Within r2SCAN meta-GGA, orthorhombic Cu₄Hg₂SnGeSe₈ (Amm2) is found to have a volume of 24.0 Å³ per atom. tetragonal V₆WCr (P4/mmm) was studied in SevenNet-l3i5 (machine-learned potential), where its volume equals 13.5 Å³ per atom. Within B1WC, tetragonal ordered Si₀.₅Sn₀.₅ (P4₁22) is found to have a volume of 26.3 Å³ per atom. monoclinic C₆H₄Br₂O₂Se (Pc) (external pressure of 0.5 GPa) was studied in r²SCAN+D3(BJ)-ATM, where its volume equals 13.4 Å³ per atom. As measured, C6H4Br2O2Se (Pc) at ambient pressure has a volume of 13.96 Å³/atom (120 K, diffraction).